Pb7S4Se3 (R-3m), R-3m order with 43% unlike pairs by AM05 → atomic volume 27 Å³/atom
FeNi2 (I4/mmm), +0.8% biaxial strain in the (001) plane by PBEsol → atomic volume 11 Å³/atom
Li3As (P6/mmm) by PBE → elastic stiffness coefficient c33 73.38 GPa, elastic stiffness coefficient c44 2.06 GPa, Poisson's ratio νH in the Hill approximation 0.291
MoSeS (C2/m), -1% biaxial strain in the (100) plane by r2SCAN+rVV10 (remark: doubtful) → electron effective mass 0.56 mₑ
In2GaP3 (P3m1) by B3PW91 → calculated VBM–CBM gap 1.4 eV
calcite-type ScBO3 (R-3c), +2.4% shear strain between [0001] and [1-100] by PBEsol (remark: doubtful: differences from other cells or methods may come from unequal k-meshes, smearings or other settings) → static k value 14
In2Ga3P2As3 (Cm) by PBEsol → distance from indium to the closest atom in its first coordination shell 2.534 Å, largest In–ligand distance in the first coordination shell 2.624 Å
Ag2MnN2 (P-3m1) by PBEsol (remark: without LO-TO splitting) → maximum zone-center phonon frequency (no LO-TO splitting) 560 cm-1
CaOsO2Se (P4/mmm), at 6 GPa by r2SCAN (remark: doubtful) → electronic density of states near the Fermi level (within about 0.2 eV) 0.427 states/eV per atom
Sr3CoNb2O9 (C2) by PBE+U → maximum site-projected spin moment 2.730 μB
Nb2C (P-3m1) by PBE → wavenumber of the lowest-lying optical phonon at the Brillouin zone centre (negative if imaginary) 148.6 cm-1
CdF2 (Pnma), on the lattice of CaF2 by PBE0@PBE → calculated minimum vertical band gap 5.610 eV [measured: unstrained CdF2 (Fm-3m): smallest direct gap = 8.7 eV]
TaSe2, sheet, +1.5% uniaxial strain along a shortest lattice vector, other dimensions held by PBE → wavenumber of the lowest-lying optical phonon at the Brillouin zone centre (negative if imaginary) 128.7 cm-1
NbPt2Se6 (C2/m) by vdW-DF-cx → formation energy per atom -0.4 eV/atom
AlGa2P3 (Cc) by PBE → atomic volume 21 Å³/atom
Sc2O3 (R-3), at 4 GPa by LDA (remark: doubtful: it includes the strain energy of another functional's geometry) → enthalpy relative to the R-3c phase 73.29 meV per atom
Ta2NbCN2 (Pm) by rVV10 → formation energy per atom -0.9 eV/atom
LuMn3B4O12 (R32) by PBE+U → unit-cell edge length a 9.616 Å, c-axis length 7.723 Å
GaBP2 (R3m) by PET-MAD-S 1.6 (machine-learned potential) → wavenumber of the lowest-lying optical phonon at the Brillouin zone centre (negative if imaginary) 77.39 cm-1
ordered MoSSe0.5Te0.5 (P3m1), -3% biaxial strain in the (0001) plane by HSE06 → calculated minimum vertical band gap 1.636 eV
ordered W0.5Mo0.5S1.5Se0.5 (P3m1), +1.2% biaxial strain in the (0001) plane by PET-OMat-S+D3(BJ) (machine-learned potential) → atomic volume 18 Å³/atom
SrHfO3 (Cmcm) by r2SCAN → ρ 7.676 g cm⁻³, mean nearest-neighbor separation 2.180 Å, unit-cell edge length a 8.114 Å, length of lattice vector b 8.214 Å, c-axis length 8.155 Å, minimum pair distance r_min around Hf sites 2.069 Å [measured: SrHfO3 (orthorhombic perovskite, Pnma): density = 7.6 g/cm³]
GaSBr, sheet by PBEsol → IP 6.3 eV
LaAlTa2O8 (C2), +1% biaxial strain in the (100) plane by r2SCAN → electron effective mass 1.07 mₑ
ordered MoS0.5SeTe0.5 (P3m1), +1% biaxial strain in the (0001) plane by MACE-MPA-0+D3(BJ) (machine-learned potential) → energy relative to the unstrained structure 2.275 meV per atom, ⟨σ∥⟩ (tension positive) 1.712 GPa
clinoenstatite (MgSiO3) (P21/c), +2.25% shear strain between [010] and [001] by PBE → electron effective mass 0.42 mₑ
SrMnZnSb2 (Pnma) by PBE → atomic volume 27 Å³/atom
PbSi2C3 (Imm2), +1.6% uniaxial strain along [010] by PBEsol+D3(BJ) → energy relative to the unstrained structure 3.332 meV per atom, uniaxial stress (tension positive) 5.395 GPa
monoclinic Ga2O3, +1.5% uniaxial strain along [100] by PBEsol → calculated minimum vertical band gap 2.170 eV [measured: unstrained Ga2O3 (β, monoclinic, C2/m): smallest direct gap = 4.76 eV]
hcp Ag, -0.75% biaxial strain in the (11-20) plane by rVV10 → atomic volume 18 Å³/atom [measured: unstrained Ag (P63/mmc): volume = 17.81 Å³/atom (diffraction)]
Cd2MgWO6 (I4/m) by LDA+U → calculated minimum vertical band gap 1.946 eV
Hg2SO4 (P2/c), -2% biaxial strain in the (001) plane by rev-vdW-DF2 → directionally averaged hole effective mass (harmonic mean) 0.499 mₑ, energy relative to the unstrained structure 2.578 meV per atom, ⟨σ∥⟩ (tension positive) -1.011 GPa